Computed values

With DFT (r2SCAN), we obtain for ordered Hf₀.₅Ti₀.₅C (#123) a DOS within ~0.2 eV of EF of 0.128 states/eV per atom, a VRH shear modulus G of 190.4 GPa, a polycrystalline Young's modulus (Hill) of 454.5 GPa, an elastic stiffness constant C11 of 500.0 GPa, an elastic stiffness constant C12 of 129.4 GPa and an elastic stiffness constant C13 of 111.1 GPa. With DFT-PBE, we obtain for ScAl2N3 (P3m1) a harmonic average of the effective mass of holes over crystal directions of 1.784 m_0. Calculations on beta-Sn (ε_biax = +2.4% in the (001) plane) with DFT (r2SCAN) yield a resistivity–mean free path product in the basal plane of 8.248 10⁻¹⁶ Ω m², a c-axis resistivity–mean free path product of 9.776 10⁻¹⁶ Ω m² and an average of the two in-plane principal stresses (tension taken as positive) of 1.622 GPa. With GW (G0W0@PBEsol), we obtain for InBN₂ (#115) a theoretical smallest valence-to-conduction band gap at the same k-point of 1.675 eV. With DFT (LDA), we obtain for ZnCu₂Ge (#225) a theoretical electronic band gap of 0.00 eV. With PET-OMAD-S (machine-learned potential), we obtain for CaC₂ (#139) (ε_biax = +1.6% in the (100) plane) a strain energy per atom of 4.335 meV atom⁻¹ and an average of the two in-plane principal stresses (tension taken as positive) of 2.705 GPa. With PBEsol on HSE06 bands + SOC, we obtain for MgZnSe2 (R-3m) (-1.2% uniaxial strain along [0001]) an orientation-averaged electron mobility at room temperature of 172.6 cm²/Vs, an electron mobility along the stress direction at room temperature of 171.4 cm²/Vs, a mean transverse electron mobility (⊥ to the loading axis, 300 K) of 173.2 cm²/Vs, a directionally averaged hole mobility at room temperature of 14.87 cm²/Vs, a hole mobility parallel to the applied stress at room temperature of 23.63 cm²/Vs and a μp (⊥ stress, avg., 300 K) of 10.49 cm²/Vs. Calculations on NbIr (#123) with DFT-PBEsol yield a ΔHf of -0.53 eV atom⁻¹. With DFT (r2SCAN), we obtain for NbRu₃Al₂ (#164) a DOS within ~0.2 eV of EF of 0.427 states/eV per atom, a Drude plasma energy ħω_p averaged over directions of 3.832 eV, an in-plane Drude plasma frequency of 3.942 eV, an ωp ∥ c of 3.602 eV, a ρ × λ (directional average) of 15.50 10⁻¹⁶ Ω m² and a resistivity–mean free path product in the basal plane of 14.82 10⁻¹⁶ Ω m². With DFT (LDA), we obtain for Nb₃Al₅ (#123) a DOS within ~0.2 eV of EF of 0.490 states/eV per atom. With DFT (r2SCAN), we obtain for SiC (#187) a theoretical electronic band gap of 0.92 eV. In the lab, SiC (2H, P63mc) shows a band gap of 3.33 eV. Calculations on ordered CaSe₀.₅S₀.₅ (#123) with DFT (LDA) yield a bulk modulus of 62 GPa. Calculations on BeZnS₂ (#115) ([100] axis strained uniaxially by -0.5%) with DFT (r2SCAN) yield a conduction-band effective mass of 0.41 m_0. Calculations on IrRh₃Al₄ (#229) with DFT-PBEsol yield a DOS within ~0.4 eV of EF of 0.282 states/eV per atom, a VRH shear modulus G of 103.7 GPa, a polycrystalline Young's modulus (Hill) of 269.2 GPa, a maximum phonon frequency at Γ (simulation cell) of 346.2 cm⁻¹, an energy of mixing ΔE_mix (reference states: IrAl and RhAl, both in space group Pm3̄m) of -2.362 meV atom⁻¹ and a Voigt-Reuss-Hill Poisson ratio ν_VRH of 0.297. With DFT-PBEsol, we obtain for antifluorite Rb₂Se (#225) a bulk modulus of 16 GPa. Calculations on wurtzite ZnO (#186) with WC yield a harmonic average of the effective mass of holes over crystal directions of 0.406 m_0. In experiments on ZnO (P63mc), the hole mass is 0.59 m_e (wurtzite). With PBE0@PBE, we obtain for Ba₂ZnN₂ (#139) a theoretical smallest valence-to-conduction band gap at the same k-point of 1.955 eV. With DFT-PBEsol, we obtain for Sc₃BTl (#221) a density of 5.839 g/cc, a mean NN distance of 2.509 Å, a lattice parameter a of 4.635 Å and a ⟨d⟩ from the Tl site to its 12 NNs of 3.277 Å. Experiment gives it a = 4.52 Å (diffraction). With DFT (LDA), we obtain for CuAl (#194) a DOS within ~0.2 eV of EF of 0.311 states/eV per atom and an average Fermi velocity of 7.314 10⁵ m/s. Calculations on TiNbC (#160) with DFT-PBEsol (remark: without LO-TO splitting) yield a maximum zone-center phonon frequency (no LO-TO splitting) of 670 cm⁻¹. Calculations on fcc Ir (Fm-3m) (+3% biaxial strain in the (001) plane, other dimensions held) with PET-OMat-S (machine-learned potential) yield a strain energy per atom of 58.35 meV atom⁻¹ and an average of the two in-plane principal stresses (tension taken as positive) of 19.82 GPa. With PET-MAD-S 1.6+D3(BJ) (machine-learned potential), we obtain for ZnGeN₂ (#166) (ε_biax = -1.2% in the (0001) plane) a volume of 9.2 Å³ per atom. Experimentally, unstrained ZnGeN2 (Pna21) has a volume of 11.40 Å³/atom (diffraction). With DFT-PBEsol, we obtain for HfN (#194) a c-axis resistivity–mean free path product of 5.947 10⁻¹⁶ Ω m². Calculations on Rb4ICl3 (Pm-3m) with PET-OMAD-S (machine-learned potential) yield a VRH shear modulus G of 7.36 GPa, a polycrystalline Young's modulus (Hill) of 18.80 GPa, a maximum phonon frequency at Γ (simulation cell) of 125.9 cm⁻¹, an energy of mixing ΔE_mix (reference states: RbCl and RbI, both in space group Fm3̄m) of 39.10 meV atom⁻¹, a Voigt-Reuss-Hill Poisson ratio ν_VRH of 0.277 and an aggregate compressional wave velocity VP of 2.799 km s⁻¹. Calculations on rock-salt CaSe (Fm-3m) (+1.2% biaxial strain in the (001) plane) with DFT (LDA) yield a strain energy per atom of 3.057 meV atom⁻¹ and an average of the two in-plane principal stresses (tension taken as positive) of 1.605 GPa. With PET-OMAD-S (machine-learned potential), we obtain for MgGa₂GeN₄ (#82) an elastic stiffness constant C44 of 126.4 GPa, a Voigt-Reuss-Hill Poisson ratio ν_VRH of 0.267, an aggregate compressional wave velocity VP of 7.435 km s⁻¹, a transverse elastic wave velocity in the polycrystal of 4.191 km s⁻¹ and a Debye temperature derived from elastic moduli of 614.1 K. Calculations on ordered Sn₀.₂₅Si₀.₇₅O₂ (#71) with PET-OMAD-S (machine-learned potential) (remark: doubtful: the cell and its end members may not have kept one structure) yield an energy of mixing ΔE_mix (reference states: SnO₂ and SiO₂, both in space group P42/mnm) of 115.7 meV atom⁻¹. Calculations on TaIrRh₂ (#123) with DFT-PBEsol yield a DOS within ~0.2 eV of EF of 0.455 states/eV per atom, an average Fermi velocity of 5.678 10⁵ m/s, a VRH shear modulus G of 187.5 GPa, a polycrystalline Young's modulus (Hill) of 469.4 GPa, an elastic stiffness constant C11 of 497.4 GPa and an elastic stiffness constant C12 of 237.2 GPa. With DFT (r2SCAN), we obtain for AuCu3-type YIn₃ (#221) a total EPC strength λ of 0.496 and an electron mean free path at room temperature of 9.440 nm. With DFT-PBEsol, we obtain for B2 TiRu (#221) an elastic stiffness constant C44 of 94.66 GPa, a Voigt-Reuss-Hill Poisson ratio ν_VRH of 0.285, an aggregate compressional wave velocity VP of 6.686 km s⁻¹, a transverse elastic wave velocity in the polycrystal of 3.664 km s⁻¹ and a Debye temperature derived from elastic moduli of 503.3 K. Calculations on ordered Mg₀.₅Hg₀.₅S (#115) (ε_biax = -1% in the (001) plane) with DFT-PBE yield a volume of 24.8 Å³ per atom. With PET-MAD-S 1.6 (machine-learned potential), we obtain for rutile SnO₂ ([001] axis strained uniaxially by -0.5%) a lowest Γ-point phonon frequency excluding acoustic modes (imaginary reported as negative) of 109.4 cm⁻¹, a Tr(κL)/3 at room temperature of 43.77 W/(m K), a lattice thermal conductivity perpendicular to the c axis at room temperature of 36.34 W/(m K), a lattice thermal conductivity parallel to c (300 K) of 58.63 W/(m K) and an average lattice thermal conductivity of the isotopically pure crystal at room temperature of 46.44 W/(m K). Measurements on unstrained SnO2 (P42/mnm) find a thermal conductivity of 0.29 W/(cm K), or 29 W/(m K). Measurements on unstrained SnO2 (rutile, P42/mnm) find a thermal conductivity of 55 W/(m K) (in the basal plane). Measurements on unstrained SnO2 (tetragonal, P42/mnm) find a thermal conductivity of 51.4 W/(m K) (single crystal, along c, 298 K, laser flash).